Computed values

At the r2SCAN, from the optical spectrum level, ZnSc3N2 [P63/mmc] shows a Drude plasma frequency of 3.12 eV. According to PBEsol, from the optical spectrum, cubic Ca3InO4 [Pm-3m] (wavelength: 633, thickness: 10) has a Drude plasma frequency of 3.22 eV. According to r2SCAN, from the optical spectrum, cubic CaAu5 [F-43m] has a Drude plasma frequency of 4.53 eV. According to r2SCAN, from the optical spectrum, rhombohedral Y2NS [R-3m] has a Drude plasma frequency of 4.50 eV. At the r2SCAN, from the optical spectrum level, Ca4Sc2O5 [P-3m1] shows a Drude plasma frequency of 3.08 eV. At the r2SCAN, from the optical spectrum level, tetragonal SrPd2Zn2 [I4/mmm] shows a Drude plasma frequency of 4.72 eV. At the r2SCAN, from the optical spectrum level, orthorhombic MgGaAl4 [Cmcm] shows a Drude plasma frequency of 8.33 eV. At the r2SCAN, from the optical spectrum level, cubic Ca4MgNi [F-43m] shows a Drude plasma frequency of 2.40 eV. At the r2SCAN+rVV10, from the optical spectrum level, cubic Mg4Pt4GeSb3 [P-43m] shows a Drude plasma frequency of 4.77 eV. According to r2SCAN, from the optical spectrum, W6O15N [Pm] (wavelength: 555, thickness: 200) has a Drude plasma frequency of 3.59 eV. According to PBEsol, from the optical spectrum, cubic Y2RhAg [Fm-3m] (wavelength: 633, thickness: 10) has a Drude plasma frequency of 5.41 eV. According to r2SCAN+rVV10, from the optical spectrum, tetragonal Y5SnS4 [I4/m] has a Drude plasma frequency of 4.45 eV. According to r2SCAN, from the optical spectrum, hexagonal Ca3Mg2Hg3 [P6_3/mcm] has a Drude plasma frequency of 3.37 eV. At the r2SCAN+rVV10, from the optical spectrum level, orthorhombic Nd2BiTe4 [Imma] shows a Drude plasma frequency of 4.29 eV. At the r2SCAN, from the optical spectrum level, cubic LaFe4P12 [Im-3] (wavelength: 633, thickness: 10) shows a Drude plasma frequency of 1.60 eV. At the r2SCAN, from the optical spectrum level, orthorhombic CsCuMgTe3 [Cmcm] shows a Drude plasma frequency of 3.81 eV. According to r2SCAN, from the optical spectrum, tetragonal Ca3LaIr [P4/mmm] has a Drude plasma frequency of 3.07 eV. Experimentally, TaC (Fm-3m) has a plasma energy of 7.9 eV (fit to optical phase data). At the r2SCAN+rVV10, from the optical spectrum level, TaC [P63/mmc] shows a Drude plasma frequency of 3.98 eV. According to r2SCAN+rVV10, from the optical spectrum, cubic FeHf4S8 [F-43m] (wavelength: 555, thickness: 200) has a Drude plasma frequency of 1.69 eV. According to r2SCAN, from the optical spectrum, orthorhombic K4NaAlP2 [Ibam] has a Drude plasma frequency of 2.10 eV. According to PBEsol, from the optical spectrum, triclinic Mo8O15N [P1] (wavelength: 555, thickness: 200) has a Drude plasma frequency of 2.62 eV. According to r2SCAN, from the optical spectrum, cubic YHfN2 [Fd-3m] has a Drude plasma frequency of 5.73 eV. According to r2SCAN, from the optical spectrum, cubic ordered LiCu2Ge0.25Si0.75 [Pm-3m] has a Drude plasma frequency of 7.36 eV. According to r2SCAN+rVV10, from the optical spectrum, In5GaO8 [F-43m] has a Drude plasma frequency of 3.27 eV.